Calculated properties

Crystal	Symmetry	Case	Method	Remark	Result	experiment
Pd13Sn2	P-1, #2	-	r²SCAN+rVV10	-	volume 15.2 Å³ per atom	-
TcNi2	Immm, #71	-	r2SCAN	-	energy of formation 0.02 eV per atom	-
PuNi3-type GdFe3	R-3m, #166	-	r2SCAN	-	net moment 0.15 μB per atom	saturation moment per atom = 0.468 μB
YTi4Co5	P4/mmm, #123	-	r2SCAN	the magnetic order is undecided	net moment 0.41 μB per atom	-
K2Na2OBr2	I4/mmm, #139	-	HSE06	-	calculated least direct gap 3.30 eV; calculated band gap with spin-orbit coupling 3.29 eV	-
CdGaSbTe	R3m, #160	-	r2SCAN	-	volume 31.9 Å³ per atom	-
TiSn2O6	P42/mnm, #136	-	r2SCAN	-	volume 11.6 Å³ per atom	-
h-TiAl2	-	-	r²SCAN+rVV10	-	volume 15.6 Å³ per atom	volume = 16.09 Å³/atom (diffraction)
stannite-type Cu2ZnSiS4	-	-	r2SCAN	-	volume 17.9 Å³ per atom	Cu2ZnSiS4 (Pmn21): volume = 18.26 Å³/atom (296 K, diffraction)
Mg2ZnTe3	Cc, #9	-	the study of doping limits (r²SCAN+rVV10, against HSE06's band edges)	-	n-type doping limit below the conduction-band bottom 0.46 eV; p-type doping limit above the valence-band top 0.06 eV	-
pseudowollastonite-type SrGeO3	C2/c	-	r²SCAN0	-	energy of formation -2.54 eV per atom	-
BiCu2O4 (2 1 3)	I41/a, #88	-	r2SCAN	may be polar	surface energy 1.01 J/m²	-
Sr2BN2I	P21/m, #11	-	r2SCAN	-	energy of formation -1.49 eV per atom	-
Ba2AgO3	Cmcm, #63	-	r2SCAN	-	volume 18.2 Å³ per atom	-
ilmenite-type ZnGeO3	R-3	(0001) surface	HSE06, as a correction to r²SCAN+rVV10	-	ionisation energy by HSE06 7.50 eV; electron affinity by HSE06 3.01 eV	-
InAlO2	R-3m, #166	-	r²SCAN+rVV10	-	net moment 0.00 μB per atom	-
TmPdSn	P-62m, #189	species: O2	r2SCAN	-	energy given off on taking up O2 10.80 eV per molecule; mass that the first step takes up as O2 6.1 %	-
Sn3GeO8	Immm, #71	sulfur at the tin position	the study of a defect in HSE06 (with r²SCAN's lattice and size correction)	-	defect's donor level by HSE06, below the conduction-band bottom 1.08 eV; defect's deepest level by HSE06, from the nearer band edge 1.08 eV	-
YRhCd2 (0 1 0)	Cmcm, #63	-	r2SCAN	-	surface energy 1.03 J/m²	-
MnAs2O6	P-31m	-	r²SCAN+U	-	density 5.29 g/cm³; energy above competing phases -57 meV/atom	-
Ta7Nb8PbC16 (1 0 -3)	P-1, #2	-	r2SCAN	-	work function 3.55 eV	-
LiGdCu4	F-43m, #216	-	r2SCAN	-	shear modulus 31 GPa; Young's modulus 84 GPa	-
BaCdSbF	P4/nmm	-	r²SCAN+rVV10	-	energy of formation -2.05 eV per atom	-
MgMnTe2	P-3m1, #164	-	r²SCAN+rVV10	-	density 5.49 g/cm³; energy above competing phases 43 meV/atom; cohesive energy 3.33 eV/atom	-